Calculated properties

Q: What does PET-OMAD-S (machine-learned potential) give for AlAs3GaIn2Sb [Pmm2] (-2% uniaxial strain along [010])?
A: The atomic volume is 26.6 A^3/atom.

Task: estimate the PBE+rVV10L result for 1H-CaAlSi [P-6m2].
Answer: atomic volume 22.1 A^3/atom

Q: What does PBE+D3(BJ) give for PtSe4Ti [P2/m]?
A: The atomic volume is 20.7 A^3/atom.

Task: estimate the rev-vdW-DF2 result for brucite-type CoH2O2 (+1.6% biaxial strain in the (0001) plane).
Answer: atomic volume 7.9 A^3/atom

Task: estimate the DFT-LDA result for pyrargyrite Ag3S3Sb (+1.2% biaxial strain in the (0001) plane).
Answer: atomic volume 20.5 A^3/atom
Measurements on unstrained Ag3S3Sb (R3c) find a volume of 21.94 Å³/atom (diffraction).

Q: What does DFT (PBE) give for FeH6Sr2 [Fm-3m]?
A: The atomic volume is 11.5 A^3/atom.

Q: What does BLYP+D3 give for rocksalt MgS [Fm-3m] (+1.5% biaxial strain in the (001) plane)?
A: The atomic volume is 18.7 A^3/atom.
In the lab, unstrained MgS (Fm-3m) shows a volume of 17.61 Å³/atom (diffraction).

Q: What does PBE+D3(BJ) give for Bi3Se4 [R-3m] (-0.8% uniaxial strain along [11-20])?
A: The atomic volume is 28.3 A^3/atom.
Experiment gives unstrained Bi3Se4 (R-3m) a volume of 29.67 Å³/atom (diffraction).

Q: What does SevenNet-l3i5 (machine-learned potential) give for Li8O6V [R-3] (at 2.5 GPa)?
A: The atomic volume is 8.3 A^3/atom.

Task: estimate the revPBE result for Sb [Fm-3m].
Answer: atomic volume 27.8 A^3/atom
Experiment gives Sb (Fm-3m) a volume of 24.49 Å³/atom (diffraction).

Q: What does DFT (PBEsol) give for GeIrPd [P4/nmm]?
A: The atomic volume is 15.4 A^3/atom.

Task: estimate the PET-MAD-S 1.6+D3(BJ) (machine-learned potential) result for GeO4Si [Cmmm] (-1.5% biaxial strain in the (001) plane).
Answer: atomic volume 8.3 A^3/atom

Task: estimate the DFT-LDA result for CMoNTa [P3m1].
Answer: atomic volume 10.4 A^3/atom

Task: estimate the r2SCAN meta-GGA result for ClIK2 [R-3m].
Answer: atomic volume 37.4 A^3/atom

Q: What does GFN1-xTB (tight binding) give for SnSi3C4 [P3m1]?
A: The atomic volume is 11.7 A^3/atom.

Q: What does PET-MAD-S 1.6+D3(BJ) (machine-learned potential) give for K5NaSe3 [P-62m]?
A: The atomic volume is 34.2 A^3/atom.

Task: estimate the WC result for Pb2S3Sn [Immm] (+1.5% biaxial strain in the (001) plane).
Answer: atomic volume 25.4 A^3/atom

Q: What does PBE+U give for CaNiO8V3 [R-3m]?
A: The atomic volume is 13.3 A^3/atom.

Task: estimate the DFT (PBE) result for Cr2CuS4Sc [P4/mmm].
Answer: atomic volume 16.6 A^3/atom

Task: estimate the DFT (PBE) result for CsCl-type HgLi.
Answer: atomic volume 18.6 A^3/atom
As measured, it has a volume of 17.76 Å³/atom (diffraction).

Task: estimate the revTPSS result for PtHgPb4 [I422].
Answer: atomic volume 25.4 A^3/atom

Q: What does DFT (PBE) give for AsMnSbTi [P3m1]?
A: The atomic volume is 18.9 A^3/atom.

Q: What does DFT (PBEsol) give for BaSi [Cmcm] (-1.5% biaxial strain in the (001) plane)?
A: The atomic volume is 29.7 A^3/atom.
Experimentally, unstrained BaSi (Cmcm) has a volume of 30.97 Å³/atom (diffraction).

Q: What does r2SCAN meta-GGA give for HfTiNb2N4 [P2/m] (+0.75% biaxial strain in the (001) plane)?
A: The atomic volume is 10.7 A^3/atom.

Task: estimate the r2SCAN meta-GGA result for O4TiV [Pnc2].
Answer: atomic volume 10.0 A^3/atom

Task: estimate the PET-MAD-S 1.6 (machine-learned potential) result for LiBiPb2O6 [R3] (-0.5% biaxial strain in the (0001) plane).
Answer: atomic volume 13.9 A^3/atom

Q: What does DFT (PBE) give for As8GeSiSn4 [Pm]?
A: The atomic volume is 29.6 A^3/atom.

Task: estimate the DFT (PBEsol) result for Hf3NbO8 [Amm2] (-3% uniaxial strain along [010]).
Answer: atomic volume 10.6 A^3/atom

Q: What does PBE+U give for Ba4Zr3VO12 [P4/mmm]?
A: The atomic volume is 14.6 A^3/atom.

Task: estimate the DFT (PBEsol) result for rutile GeO2 (at 4 GPa).
Answer: atomic volume 9.3 A^3/atom
As measured, GeO2 (P42/mnm) at ambient pressure has a volume of 9.26 Å³/atom (diffraction).

Task: estimate the r²SCAN+rVV10 result for SnTe4W [P3m1].
Answer: atomic volume 29.4 A^3/atom

Task: estimate the DFT (PBEsol) result for Ni [Fm-3m] (no spin).
Answer: atomic volume 10.3 A^3/atom
Experimentally, Ni (Fm-3m) has a volume of 10.94 Å³/atom (293 K, diffraction).